Computed values

formula, space group, case, theory, result, measured
ordered Sc₀.₇₅In₀.₂₅N, Pmmm, -, DFT (PBEsol), calculated energy band gap 0.46 eV, -
diamond-cubic germanium, Fd3̄m, -, DFT (PBE), DOS near EF (about ±0.4 eV) 0.044 states/eV per atom; Hill shear modulus 44.34 GPa; E_VRH 106.8 GPa; single-crystal elastic constant C11 104.7 GPa; single-crystal elastic constant C12 38.01 GPa; single-crystal elastic constant C44 53.68 GPa, "shear modulus 53.82 GPa (298 K, quasi-isotropic), Young's modulus 141 GPa (single crystal), C11 128.9 GPa (single crystal, 300 K), C12 48.3 GPa (single crystal, 300 K), C44 66.8 GPa (single crystal, 293 K, high purity)"
AlCu₂GaO₄(001) slab, Pnnm, slab thickness = 5.8 Å, DFT (PBEsol), E_vac − E_CBM 3.75 eV, -
AlGa₂In₃N₆, Cm, -, DFT (r2SCAN), hole conductivity effective mass (directional harmonic mean) 0.358 m₀, -